First-principles data

HgZn7Te8 (P3m1) was studied in PET-MAD-S 1.6 (machine-learned potential), where its Hill shear modulus equals 22.28 GPa, its aggregate Young's modulus Y (VRH) equals 57.50 GPa, its elastic modulus C11 equals 76.55 GPa, its elastic modulus C12 equals 32.87 GPa, its elastic modulus C13 equals 25.81 GPa and its elastic modulus C33 equals 89.59 GPa.
BaCuGaSn₂ (I4mm) was studied in PET-OMat-S (machine-learned potential), where its Hill shear modulus equals 25.42 GPa, its aggregate Young's modulus Y (VRH) equals 64.89 GPa, its elastic modulus C11 equals 67.38 GPa, its elastic modulus C12 equals 34.81 GPa, its elastic modulus C13 equals 38.65 GPa and its elastic modulus C33 equals 77.98 GPa.
BaFe2P2 (I4/mmm) was studied in PET-OMAD-S (machine-learned potential), where its B0 equals 78 GPa.
Ra₂LaBiO₆ (R3̄) was studied in PBEsol (remark: without LO-TO splitting), where its highest phonon wavenumber at q = 0 (without LO–TO splitting) equals 634 1/cm.
CaB₂TiO₆ (R3̄c) was studied in r2SCAN, where its hole effective mass (harmonic mean over directions) equals 2.104 m_0.
CuZr₂As₃ (P4̄m2) was studied in r2SCAN, where its crystallographic density Dx equals 7.063 g/cm³, its mean distance to the closest neighbouring atom equals 2.694 angstrom, its lattice parameter a equals 3.702 angstrom, its c-axis lattice parameter equals 8.075 angstrom and its ⟨dNN⟩ (Zr site, 9-fold coordination) equals 2.814 angstrom.
Within WC, Mo₃Ag (P2/m) is found to have a lowest zone-centre optic mode frequency (negative when imaginary) of 55.78 1/cm.
zirconium ditelluride (R3̄m) was studied in LDA, where its average DOS within approximately ±0.2 eV of the Fermi level equals 0.318 states/eV per atom.
Mg₂Cd₃S₃Te₂ (R3m) (uniaxial [112̄0] strain of -1.6%) was studied in PET-OMat-S+D3(BJ) (machine-learned potential) (remark: without LO-TO splitting), where its highest phonon wavenumber at q = 0 (without LO–TO splitting) equals 371 1/cm.
TlZrS₂Cl (P2₁/m) was studied in PBEsol, where its B0 equals 29 GPa.
Al₈PAs₅Sb₂ (R3m) was studied in PET-OMAD-S+D3(BJ) (machine-learned potential), where its elastic modulus C44 equals 29.99 GPa, its Poisson's ratio from the Hill-averaged bulk and shear moduli equals 0.291, its empirically predicted hardness HV equals 5.005 GPa, its longitudinal sound velocity vl (polycrystalline) equals 5.399 km/s, its polycrystalline shear wave velocity equals 2.933 km/s and its θD from elastic constants equals 341.1 K.
chalcopyrite cadmium germanium phosphide was studied in LDA, where its atomic volume equals 22 Å³/atom. Experiment gives it a volume of 22.15 Å³/atom (diffraction).
Mo2P3 (P-6m2) (+2.25% biaxial strain in the (0001) plane) was studied in PBEsol, where its lowest zone-centre optic mode frequency (negative when imaginary) equals 141.5 1/cm.
Y₄Al₃GaO₁₂ (P1̄) was studied in HSE06, where its lowest zone-centre optic mode frequency (negative when imaginary) equals 125.0 1/cm.
HfTi₂GeO₈ (Cmm2) was studied in GAM, where its direction-averaged optical dielectric constant equals 6.137 and its orientationally averaged refractive index in the long-wavelength limit equals 2.477.
Li₂PbSSe₂ (Cmc2₁) was studied in PET-OMAD-S (machine-learned potential), where its Hill shear modulus equals 11.45 GPa, its aggregate Young's modulus Y (VRH) equals 30.14 GPa, its Poisson's ratio from the Hill-averaged bulk and shear moduli equals 0.316, its longitudinal sound velocity vl (polycrystalline) equals 3.051 km/s, its polycrystalline shear wave velocity equals 1.582 km/s and its θD from elastic constants equals 180.6 K.
Li₂RuIn (F4̄3m) was studied in BEEF-vdW, where its B0 equals 72 GPa.
Within AM05, CrFePd₈Au₂ (Fmmm) (remark: not the ground state; doubtful: it includes the strain energy of another functional's geometry) is found to have a mixing enthalpy with respect to Pmmm FePd₄Au and Pmmm CrPd₄Au of 11.20 meV/atom.
Sr₂Zn₂BiSbF₂ (P4mm) was studied in r2SCAN (remark: doubtful: the gap is so narrow that the bands may be crossed or inverted), where its theoretical band gap equals 0.1 eV.
MoAl₅ (P6̄2m) was studied in MACE-MPA-0 (machine-learned potential) (remark: without LO-TO splitting), where its highest phonon wavenumber at q = 0 (without LO–TO splitting) equals 318 1/cm.
Within PBEsol, Mg₂PdPtH₈ (C2/m) is found to have an average DOS within approximately ±0.4 eV of the Fermi level of 0.047 states/eV per atom.
Within HSE06, ordered Sr₀.₂₅Ca₀.₇₅Se₂ (P2) is found to have an atomic volume of 27 Å³/atom.
ordered ZnS₀.₂Te₀.₈ (I4̄m2) was studied in PET-OMAD-S (machine-learned potential), where its elastic modulus C44 equals 33.37 GPa, its Poisson's ratio from the Hill-averaged bulk and shear moduli equals 0.294, its longitudinal sound velocity vl (polycrystalline) equals 3.944 km/s, its polycrystalline shear wave velocity equals 2.131 km/s and its θD from elastic constants equals 238.8 K.
Within LDA, Na₂LiInBr₂Cl₄ (P1) is found to have a CBM effective mass of 0.68 m_0.